Computed values

| Formula | Symmetry | Case | Theory | Result | experimental value |
|---|---|---|---|---|---|
| KLiSe | P6̄m2, #187 | lattice parameters set to KLiS values | DSH | calculated energy band gap 4.3 eV | - |
| GeSi7 | Pmm2 | - | HSE06 hybrid DFT | average volume per atom 20 Å3/atom | - |
| CdPt₅As | P4/mmm, #123 | - | DFT-LDA | average volume per atom 16 Å3/atom | - |
| Sn₂Pb₂S₃Se | Pmmm, #47 | - | DFT-LDA | average volume per atom 25 Å3/atom | - |
| In4P3Sb | R3m | - | PET-OMat-S (machine-learned potential) | bulk modulus B_0 50 GPa | - |
| HgZn₄SSe₄ | R3m, #160 | - | r²SCAN+SOC | orientationally averaged effective hole mass (harmonic average) 0.258 m₀ | - |
| Rb₂AsI₅ | I4mm, #107 | - | r2SCAN meta-GGA | calculated energy band gap 2.2 eV | - |
| MoP2 | C2/m | - | SCAN | calculated energy band gap 0.0 eV | MoP2 (orthorhombic Cmc21): band gap 0 eV (metallic, no gap) |